Calculated properties

1. CaTa₂N₄ in Cmcm, orthorhombic, neutral vacancy on the N sublattice: r2SCAN total magnetic moment change ΔM upon vacancy formation 0.00 μ_B
2. MnIr₂Zn in Fm3̄m, cubic: r2SCAN ρ 15.43 g/cm3, formation energy with respect to competing phases 15 meV atom⁻¹, cohesion energy 5.08 eV per atom, density of states at the Fermi level 0.53 per eV per atom
3. CaIn2O4 in Fd-3m: r²SCAN+rVV10 ρ 5.59 g/cm3, formation energy with respect to competing phases 34 meV atom⁻¹, cohesion energy 5.00 eV per atom
4. Y3Ni7B2 in P63/mmc: r2SCAN equilibrium crystal shape (ECS) elongation 1, Wulff shape flatness 1.093, largest {hkl} Wulff area fraction 39 %, Wulff-averaged surface energy 1.72 J/m², E_f of a 5 nm nanoparticle -0.302 eV per atom, sphericity of the Wulff shape 0.96
5. YMnSi in Pnma: r2SCAN net magnetic moment μ 0.00 μB per atom
6. KHf₄S₈ in R3̄m, rhombohedral: r²SCAN+rVV10 atomic volume 26.5 Å3/atom
7. HgCdTe₂ in P4̄m2, tetragonal, temperature: 300, mass of: Hg, mass: 112.4: Boltzmann equation in r²SCAN+rVV10, with Hg's mass set to 112.4 wave-like tunneling fraction of the lattice thermal conductivity at 300 K from the Boltzmann transport equation in r2SCAN with the mass of one element altered 7.19 %, r2SCAN BTE 4ph share of heat-carrying phonon scattering at T = 300 K with mass substitution on one element 44.7 %, mean free path above which phonons carry half of the heat at 300 K (Boltzmann transport equation, r²SCAN, altered mass for one element) 15.3 nm, r2SCAN phonon thermal conductivity in the a direction at 300 K from Boltzmann transport theory with one element's mass artificially altered 1.23 W m⁻¹ K⁻¹, r2SCAN lattice thermal conductivity κ_lat in the b direction at 300 K from the Boltzmann transport equation with one element's mass altered 1.23 W m⁻¹ K⁻¹, c-axis lattice thermal conductivity at 300 K from the Boltzmann transport equation in r2SCAN with the atomic mass of one element altered 1.18 W m⁻¹ K⁻¹
8. TiZn₂Ga (221) in P4/mmm, tetragonal: r2SCAN specific surface energy 1.81 J/m²
9. PrNi₂Sb₂ in P4/nmm, tetragonal: RPBE (remark: −1.97 eV on another face) Cl adsorption energy (RPBE) -1.52 eV
10. AgInSiSe₄ in I4̄, tetragonal: r²SCAN+rVV10 enthalpy of formation -0.50 eV per atom
11. Li4Ni3Ti5O16 in P1, (001) surface: r²SCAN+U+rVV10 (remark: may be polar) specific surface energy 1.17 J/m²
12. Ba₃SeO₆ in C2/m, monoclinic: HSE06 atomic volume 15.7 Å3/atom
13. FeCoNi₂ in P4/mmm, tetragonal: r2SCAN bulk modulus B_0 210 GPa
14. Tl2PbSiTe4 in I-42m: r²SCAN+rVV10 ρ 7.24 g/cm3, formation energy with respect to competing phases 23 meV atom⁻¹, cohesion energy 3.13 eV per atom
15. ullmannite-type BiIrSe: HSE06 computed smallest direct gap 1.61 eV, computed energy gap including spin-orbit interaction 1.01 eV
16. Magnéli phase W₁₈O₄₉: r2SCAN enthalpy of formation -2.30 eV per atom [expt.: formation enthalpy = -13800 kJ/mol (monoclinic)]
17. FeZn in P4/nmm, tetragonal: r2SCAN ρ 7.86 g/cm3, formation energy with respect to competing phases 48 meV atom⁻¹, cohesion energy 3.03 eV per atom, density of states at the Fermi level 0.45 per eV per atom
18. NdVO₃ in Pnma, orthorhombic: HSE06 atomic volume 11.8 Å3/atom [expt.: NdVO3 (Pm-3m): volume = 11.77 Å³/atom (diffraction)]
19. CsBiZnTe₃ in Cmcm, orthorhombic: r²SCAN+rVV10 shear modulus 14 GPa, elastic modulus (E) 35 GPa
20. Zn₈PbGe₃Si₄P₁₆ (100) in I4̄, tetragonal: r2SCAN ionisation energy 5.35 eV
21. Mg₃Rh₂Hg in C2/m, monoclinic: r2SCAN bulk modulus B_0 105 GPa
22. KNaBi₂Ti₄O₁₂ in Amm2, orthorhombic: HSE06 computed electronic band gap 3.98 eV
23. Ca₁₆RuSi₇O₃₂ in Cm, monoclinic: r2SCAN bulk modulus B_0 97 GPa
24. NiV₂O₆ in C2/c, monoclinic: r²SCAN+U+rVV10 shear modulus 36 GPa, elastic modulus (E) 93 GPa
25. La3Au4 in R-3, (3-2-12) surface: r2SCAN vacuum work function 3.07 eV
26. BaCoN in Pnma, orthorhombic: r2SCAN enthalpy of formation -0.55 eV per atom
27. Ag₃PTe₄ in P2₁, monoclinic, no spin: r²SCAN+rVV10 atomic volume 28.9 Å3/atom
28. SrPd₂Zn₂ in I4/mmm, tetragonal: r²SCAN+rVV10 Wulff-averaged surface energy 1.132 J/m², largest {hkl} Wulff area fraction 44 %, Wulff shape flatness 1, equilibrium crystal shape (ECS) elongation 1, sphericity of the Wulff shape 0.95, E_f of a 5 nm nanoparticle -0.360 eV per atom
29. Na₃BN₂ in P2₁/c, monoclinic: HSE06 computed smallest direct gap 3.09 eV
30. Na2Ni3O5 in C2/m: r²SCAN+U enthalpy of formation -1.29 eV per atom
31. LaPt3 in Pm-3m: r2SCAN net magnetic moment μ 0.00 μB per atom
32. Bi₄As₂Se₃ in P3̄m1, trigonal: r²SCAN+rVV10 ρ 8.06 g/cm3, formation energy with respect to competing phases 30 meV atom⁻¹, cohesion energy 2.95 eV per atom